First-principles data

CdMoTeO<sub>6</sub> in P-42<sub>1</sub>m by r²SCAN+D4 => volume 14 Å³ per atom [experiment: volume 14.07 Å³/atom (293 K, diffraction)]
Y<sub>6</sub>Ir<sub>5</sub> in C2/m by r²SCAN+rVV10 => volume 22 Å³ per atom
CuZn<sub>2</sub>AlS<sub>4</sub> in I-4 by HSE06 => volume 19 Å³ per atom
delta-Pd<sub>2</sub>Al<sub>3</sub> in P-3m1 by vdW-DF-cx => volume 16 Å³ per atom
aragonite-type PbCO<sub>3</sub> by HSE06 => volume 14 Å³ per atom [experiment: volume 13.50 Å³/atom (diffraction)]
defect chalcopyrite CdGa<sub>2</sub>S<sub>4</sub> by r2SCAN => volume 23 Å³ per atom [experiment: volume 22.37 Å³/atom (diffraction)]
Ag<sub>3</sub>Al<sub>4</sub> in C2/m by r2SCAN => volume 17 Å³ per atom
Sc2Mg2Hf in I4/mmm by r2SCAN => volume 23 Å³ per atom